compound  symmetry  system  functional  remark  result  experiment
Ca$_2$MnSbO$_6$  C2/m  under +3.6% shear between [001] and [010]  r2SCANh  not the ground state  maximum local spin moment 3.452 μB  -
SrVO$_3$  P2$_1$/m  -  PBEsol+SOC  -  maximum local spin moment 0.963 μB; highest atom-resolved orbital moment m$_L$ in absolute value 0.024 μB  -
BiFeO3  P4mm  -  HSE06  -  maximum local spin moment 4.083 μB  BiFeO3 (R3c): ordered moment 3.9 μB (for Fe, give or take 0.2, including the spin that spreads onto neighbouring oxygen, at 5 K, by inelastic neutron scattering, on a single crystal)
MnPdPtO$_6$  P-31c  ferromagnetic  SCAN+rVV10  -  maximum local spin moment 2.789 μB  -